metallic silver, uniaxial strain ∥ [111]: -0.8%
functional: CHGNet 0.3.0 (machine-learned potential)
strain-induced change in total energy: 0.216 meV atom⁻¹
σ_uniaxial (tensile > 0): -0.370 GPa

ordered AlAs0.25Sb0.75 (space group R3m)
functional: DFT (PBEsol)
volume per atom: 28 Å³ per atom

MgZr2Ti (space group P4/mmm)
functional: OFR2
volume per atom: 21 Å³ per atom

NaPCO (space group R-3)
functional: r2SCAN meta-GGA
directionally averaged hole effective mass (harmonic mean): 1.950 m₀

ceria (cerium(IV) oxide) (space group Fm-3m)
functional: r2SCAN meta-GGA
remark: without LO-TO splitting
maximum zone-center phonon frequency (no LO-TO splitting): 435 cm-1
experimental value: highest zone-centre phonon = 465 cm⁻¹ (fluorite)

BaSr2NiO4 (space group C2/c)
functional: HSE06 hybrid DFT
computed energy band gap: 3.3 eV

Lu2PdAg (space group P4/mmm)
functional: OFR2
remark: doubtful
near-Fermi-level density of states (DOS, window half-width ≈ 0.2 eV): 0.558 states/eV per atom
Fermi velocity averaged over the Fermi surface: 6.694 10⁵ m/s

LaLiSTe (space group R-3m), +1.5% biaxial strain in the (10-10) plane
functional: r2SCAN meta-GGA
strain-induced change in total energy: 2.555 meV atom⁻¹
mean in-plane stress σ_∥ (positive = tensile): 0.961 GPa

CdPSeO2 (space group C2/m)
functional: r2SCAN+D3(BJ)
volume per atom: 18 Å³ per atom

Ti5V (space group P-62m)
functional: PET-OMAD-S (machine-learned potential)
ΔH_f: 0.1 eV/atom

3R-tungsten(IV) sulfide (space group R3m), +3% [1-100]/[11-20] shear strain
functional: r2SCAN+D3(BJ)
strain-induced change in total energy: 5.002 meV atom⁻¹
stress in shear: 2.967 GPa

NbVW (space group P-3m1)
functional: RPA@r2SCAN
ΔH_f: 0.0 eV/atom

MoTaAlC (space group P6_3mc)
functional: HSE06 hybrid DFT
near-Fermi-level density of states (DOS, window half-width ≈ 0.2 eV): 0.323 states/eV per atom

Al7PAs5Sb (space group R3m)
functional: r2SCAN meta-GGA
average electron effective mass: 0.33 m₀

SrSi2-type barium silicide, (111) biaxial strain, ε = -1%
functional: MACE-MPA-0 (machine-learned potential)
volume per atom: 25 Å³ per atom
experimental value: unstrained BaSi2 (P-3m1): volume = 25.20 Å³/atom (diffraction)

A15 vanadium-gallium
functional: optPBE-vdW
near-Fermi-level density of states (DOS, window half-width ≈ 0.2 eV): 1.879 states/eV per atom

Cd5PbSSe5 (space group R3)
functional: HSE06 hybrid DFT
remark: without LO-TO splitting
maximum zone-center phonon frequency (no LO-TO splitting): 238 cm-1

CsIrTe2 (space group P-3m1)
functional: r2SCAN+D3(BJ)-ATM
wavenumber of the lowest-lying optical phonon at the Brillouin zone centre (negative if imaginary): 51.94 cm-1
direction-averaged optical dielectric constant: 10.55
long-wavelength refractive index n_∞ averaged over polarisation directions: 3.249

RbTlInNbTe4 (space group I222), lattice fixed to that of CsTlInNbTe4
functional: PBE0
computed minimum vertical band gap: 2.495 eV

Ti3Ta3Si4 (space group Amm2)
functional: SCAN
near-Fermi-level density of states (DOS, window half-width ≈ 0.2 eV): 0.311 states/eV per atom

WMoSiGe3 (space group Cm)
functional: r2SCAN meta-GGA
near-Fermi-level density of states (DOS, window half-width ≈ 0.2 eV): 0.137 states/eV per atom

Rb2LiIrBr6 (space group P-3m1), (11-20) biaxial strain, ε = -2.4%
functional: RS-DDH
computed minimum vertical band gap: 4.087 eV

LiBiS2 (space group R-3m)
functional: DFT (PBEsol)
volume per atom: 21 Å³ per atom

SrCd2As2O8 (space group R-3)
functional: r2SCAN+D3(BJ)
ΔH_f: -1.8 eV/atom